DFT results

SnYGe (#63) was studied in r2SCAN, where its heat of formation equals -0.68 eV per atom.
Within PBE, Na3OCl (Pm-3m) is found to have a magnetic moment of 0.00 Bohr magnetons per atom.
Within r2SCAN, copper germanate (#14) is found to have a volume per atom of 10.2 Å3/atom. As measured, CuGeO3 (Pmma) has a volume of 11.95 Å³/atom (diffraction).
Ni2LaSbO6 (#12) was studied in r2SCAN+rVV10, where its magnetic moment equals 0.00 Bohr magnetons per atom.